Calculated properties

- CdI2-type anhydrous magnesium chloride: LDA volume per atom 20.8 Å3/atom; vs observed: volume = 22.68 Å³/atom (diffraction)
- AuCrTe2 (P-3m1): PBE net spin moment 0.80 μ_B/atom
- MgSe4Y2 (#227): PBE volume per atom 28.5 Å3/atom
- δ-zirconium(II) hydride: PET-OMat-S (machine-learned potential) ΔE_f -0.59 eV per atom; vs observed: ZrH2 (I4/mmm): formation enthalpy = -40.4 kcal/mol, or -0.584 eV/atom (single crystal, 298.15 K)
- γ-gallium monoselenide (#160): HSEsol (remark: doubtful: the step to a band edge, which was taken from another method's bands, may not hold here) theoretical band gap 1.45 eV; vs observed: band gap = 2.01 eV (295 K, photoluminescence peak)
- MgO8SiV2 (#38): r²SCAN theoretical lowest direct band-gap energy E_dir 1.132 eV
- Lu2NbO8Ta (#3), -2.4% equibiaxial strain in (010): PBE volume per atom 12.1 Å3/atom
- VNbO4 (Cmmm), at 10 GPa: MACE-MPA-0 (machine-learned potential) volume per atom 11.1 Å3/atom
- AuCu2Sn (#187): r²SCAN volume per atom 17.6 Å3/atom
- Na2HfWO6 (C2): PET-OMat-S (machine-learned potential) (remark: without LO-TO splitting) highest-frequency Γ mode without LO–TO splitting 749 cm⁻¹
- Al3As2GaP2 (#6), -1% equibiaxial strain in (001): PET-OMat-S (machine-learned potential) volume per atom 21.9 Å3/atom
- ZrPtS4 (P2/m), +3% uniaxial strain along [001], other dimensions held: PBE+D3(BJ) strain-induced change in total energy 5.107 meV atom⁻¹, σ (uniaxial, tension positive) 2.684 GPa
- Ba2O6TiZr (#123), space group Pmm2 prior to optimization: r²SCAN (remark: doubtful: it includes the strain energy of another functional's geometry) ΔE_f -3.51 eV per atom
- AlGaN2 (#10): PBE+D3(BJ) (remark: doubtful: it includes the strain energy of another functional's geometry) energy relative to the Pm ordering 3.580 meV atom⁻¹
- AlGaInSb3 (#156): PBEsol+D3 volume per atom 30.2 Å3/atom
- B2 cobalt monoaluminide: r²SCAN average DOS within approximately ±0.2 eV of the Fermi level 0.355 states/eV per atom, mean carrier speed at the Fermi energy 3.293 10⁵ m/s